First-principles data

formula  symmetry  case  experiment  theory  result
PtCdSb<sub>3</sub>  I4mm, no. 107  -  -  PBE+D3(BJ)  V/N 22.8 Å³/atom
L10 NiPt  -  -  Ni0.5Pt0.5 (alloy, Fm-3m): ordered moment = 0.28 μB (for Ni, magnetic diffuse neutron scattering)  WC  density of electronic states g(E) within roughly 0.2 eV on either side of the Fermi level 1.595 states/eV per atom; mean carrier speed at the Fermi energy 3.152 10⁵ m/s; spin polarisation in the vicinity of the Fermi level -33.79 %; maximum local spin moment 0.599 Bohr magnetons
In<sub>3</sub>AlP<sub>4</sub>  Cm, no. 8  uniaxially strained by -0.8% along [001]  In3AlP4 (alloy, P63mc): band gap = 2.05 eV (nanostructure, 300 K, cathodoluminescence)  HSE06@PBE  theoretical smallest valence-to-conduction band gap at the same k-point 1.836 eV
Sn<sub>2</sub>S<sub>3</sub>Se  P3m1, no. 156  at 1 GPa  -  PBE0@PBE  theoretical smallest valence-to-conduction band gap at the same k-point 2.410 eV
In<sub>3</sub>Al<sub>2</sub>N<sub>5</sub>  R3m, no. 160  -  Al0.40In0.60N (alloy, P63mc): optical gap = 2.3 eV (film, 298 K, apparent gap, high residual carrier concentration, optical transmittance)  HSE06  theoretical smallest valence-to-conduction band gap at the same k-point 1.400 eV
wolframite-type MgWO4  P2/c  -0.8% biaxial strain in the (100) plane  -  r2SCAN  electron effective mass m* 2.20 m₀
CdAlGaTe4  I-4  -  -  LAK  directionally averaged hole effective mass (harmonic mean) 0.344 m₀
emplectite CuBiS<sub>2</sub>  -  [100] axis strained by +3%, remaining dimensions unchanged  -  PBE  directionally averaged hole effective mass (harmonic mean) 5.046 m₀; total energy per atom referenced to zero strain 4.478 meV atom⁻¹; applied uniaxial stress (σ > 0 for tension) 2.248 GPa